Computed values

| Formula | Space group | Case | expt. | Functional | Calculated VBM–CBM gap [eV] |
|---|---|---|---|---|---|
| Ga₄NAs₂Sb | I4̄ | - | - | HSE06 | 0.40 |
| BaMnGa₂Ge | P4/mmm | under biaxial strain of +2.4% in the (100) plane, other dimensions fixed | - | PBEsol+DMFT | 0.00 |
| Li₄NI | P4/nmm | - | - | rVV10 | 0.30 |
| ZnGa₂STe₂Se | P1 | +0.8% equibiaxial strain in (100) | - | HSE06 | 1.75 |
| CsSrH₂F | P4/mmm | +1% equibiaxial strain in (001) | - | HSE06 | 3.80 |
| CuCNS | P63mc | - | band gap = 3.6 eV | LDA | 1.93 |
| Cd₂Sn₂AsP₃ | C2 | - | - | DD-r2SCANH | 0.96 |
| InGaAsP | R3m | - | - | vdW-DF-cx | 0.00 |